[SCAN] Zn2InSc3O8 in R-3m: me* = 0.36 m0
[PBE0@PBE] zirconium platinum sulfide ZrPtS₄ in No. 10, +3% [001] uniaxial strain: calculated lowest direct band-gap energy E_dir = 2.219 eV
[DFT (LDA)] sodium thallium lithium sulfide NaTl₃Li₄S₄ in No. 215: E_form = -0.82 eV atom⁻¹
[SevenNet-0 (machine-learned potential)] L12 Ni₃Fe in No. 221: arithmetic mean of the Voigt and Reuss shear moduli = 54.55 GPa, Young's modulus E in the Hill approximation = 148.2 GPa, c11 = 218.6 GPa, c12 = 152.2 GPa, c44 = 76.12 GPa, ν (Hill average) = 0.358; vs lab value: C11 = 246 GPa (298 K), C12 = 153.8 GPa (rectangular parallelepiped resonance), C44 = 124 GPa (298 K)
[rSCAN] PtCd2 in Fm-3m: D(E) averaged from about 0.2 eV below to about 0.2 eV above EF = 0.293 states/eV per atom, average vF = 11.24 10⁵ m/s
[LDA+SOC] 2H-tungsten diselenide: average volume per atom = 19.5 Å^3/atom; vs lab value: volume = 20.15 Å³/atom (diffraction)
[PET-OMat-S (machine-learned potential)] strontium titanium niobium oxide Sr₂TiNbO₆ in No. 123: bulk elastic modulus = 168 GPa
[vdW-DF2] titanium molybdenum nitride TiMoN₂ in No. 164: average volume per atom = 10.6 Å^3/atom
[DFT (r2SCAN)] hafnium niobium nitride HfNbN₂ in No. 5: average volume per atom = 11.2 Å^3/atom
[PBE+D3(BJ)] cadmium(II) chloride in No. 166, +2% isotropic strain within the (0001) plane (remark: doubtful): hole eff. mass (directional harmonic avg.) = 1.391 m0
[PET-OMat-S (machine-learned potential)] cubic barium plumbate in No. 221: average volume per atom = 16.5 Å^3/atom; vs lab value: BaPbO3 (C2/m): volume = 15.47 Å³/atom (diffraction)
[DFT-PBEsol] Mn-Fe-Ni compound MnFe₂Ni₃ in No. 47, +0.75% isotropic strain within the (100) plane: average volume per atom = 10.8 Å^3/atom
[DFT-PBEsol] As1 Ni2 Sb1 in No. 187, at 2 GPa: average volume per atom = 15.2 Å^3/atom
[LAK] Cu-In-Al compound Cu₂InAl₃ in No. 42: D(E) averaged from about 0.2 eV below to about 0.2 eV above EF = 0.321 states/eV per atom
[TPSS] α-germanium(IV) nitride (remark: doubtful: it includes the strain energy of another functional's geometry): E_form = 0.01 eV atom⁻¹; vs lab value: Ge3N4 (phase not stated): formation enthalpy = -65.3 kJ/mol, or -0.0967 eV/atom (298 K)
[DFT-PBE] scandium aluminum nitride Sc₂AlN₃ in No. 12: mass density = 4.163 g cm⁻³, average distance from each atom to its closest neighbor = 2.153 Å, unit cell dimension a = 5.384 Å, lattice parameter b = 9.320 Å, lattice parameter c = 5.363 Å, cell angle beta (conventional cell) = 109.6 °
[TPSS] ZrAg in Pm-3m (remark: doubtful: it includes the strain energy of another functional's geometry): energy relative to the P4/nmm phase = 156.9 meV per atom
[SCAN] MoTaN2 in P-6m2 (remark: doubtful: it includes the strain energy of another functional's geometry): E_form = -0.64 eV atom⁻¹
[DFT (LDA)] laffittite (AgHgAsS₃), +1.6% biaxial strain in (010), no Poisson relaxation: calculated E_gap = 1.18 eV; vs lab value: unstrained AgHgAsS3 (Cc): optical gap = 1.9 eV (at an unstated temperature)
[DFT-PBEsol] strontium aluminum tantalate in No. 123, +1% isotropic strain within the (001) plane (remark: doubtful): me* = 0.40 m0
[DFT (r2SCAN)] spinel trinickel tetrasulfide, -1.5% [111] uniaxial strain: D(E) averaged from about 0.4 eV below to about 0.4 eV above EF = 0.579 states/eV per atom, strain energy per atom = 1.462 meV per atom, uniaxial stress (tension positive) = -2.146 GPa
[DFT (r2SCAN)] lead cadmium tin telluride Pb₂Cd₂SnTe₅ in No. 160, +1.5% isotropic strain within the (0001) plane: unit cell dimension a = 4.536 Å, lattice parameter c = 53.90 Å, mass density = 7.242 g cm⁻³, average distance from each atom to its closest neighbor = 3.158 Å, minimum first-shell distance around Pb = 3.245 Å, longest Pb–neighbour distance in the first coordination sphere = 3.257 Å
[WC] niobium vanadium nitride NbVN₂ in No. 25, +1.6% isotropic strain within the (001) plane: D(E) averaged from about 0.2 eV below to about 0.2 eV above EF = 0.131 states/eV per atom
[DFT (r2SCAN)] PZT 50/50 in No. 160 (remark: doubtful: it includes the strain energy of another functional's geometry): energy relative to the Pmm2 phase = -0.93 meV per atom